orthorhombic YTiO3 by r2SCAN -> bulk modulus 194 GPa; vs measured: bulk modulus = 163 GPa (orthorhombic perovskite (GdFeO3 type), 295 K, synchrotron powder XRD in diamond-anvil cell)
NdB4 (space group P4/mbm) by revPBE -> volume 10.9 Å³ per atom; vs measured: volume = 10.56 Å³/atom (diffraction)